According to vdW-DF-cx, BaB6 [Pm-3m] has a bulk modulus of 149 GPa.
According to revPBE, cubic Ag2MoO4 [Fd-3m] (remark: the highest of several) has a LO phonon at Γ of 821 cm⁻¹.
According to r2SCAN0, trigonal Sr5Nb4O15 [P-3c1] has a formation energy of -3.2 eV per atom.
Experiment gives Co3O4 (Fd-3m) a shear modulus of 83.7 GPa (polycrystal, 295 K, resonant ultrasound spectroscopy), a Young's modulus of 219 GPa (polycrystal, 295 K, resonant ultrasound spectroscopy) and a Poisson's ratio of 0.308 (polycrystal, 295 K, resonant ultrasound spectroscopy). According to r2SCAN+D4, cubic Co3O4 has an isotropic shear modulus of 89.3 GPa, an isotropic Young's modulus of 238 GPa, an isotropic Poisson's ratio of 0.330, an elastic constant C11 of 321 GPa, an elastic constant C12 of 190 GPa and an elastic constant C13 of 190 GPa.
At the vdW-DF-cx level, hexagonal CeCo3B2 [P6/mmm] shows a spin moment of Ce of 0.00 μB and a spin moment of Co of 0.00 μB.
When CdGa2S4 (I-4) is measured, the smallest direct gap is 3.44 eV (optical absorption). At the DFT-PBEsol level, defect chalcopyrite CdGa2S4 shows a computed least direct gap of 2.16 eV.
At the DFT-HSE06 level, orthorhombic TbMnO3 (remark: in its own antiferromagnetic order; 4f moments left out) shows a magnetic moment of 0.0 μB per atom.
At the vdW-DF3-opt2 level, Ca2Fe2O5 [Pnma] shows a bulk modulus of 128 GPa.
According to RPBE, half-Heusler TiCoSb has a volume of 17 Å³ per atom.
In experiments on SnS2 (P-3m1), the bulk modulus is 27.9 GPa. At the r2SCAN+rVV10 level, 2H-SnS2 [P-3m1] shows a bulk modulus of 36 GPa.
According to DFT-r2SCAN, BaMnO3 [P63mc] (remark: the highest of several in any direction; with HSE06's ε∞) has a LO phonon at Γ of 695 cm⁻¹.
According to r2SCAN+rVV10, triclinic Cs2In2(Te4O10)(TeO3)2 [P-1] has a cohesive energy of 4.04 eV per atom.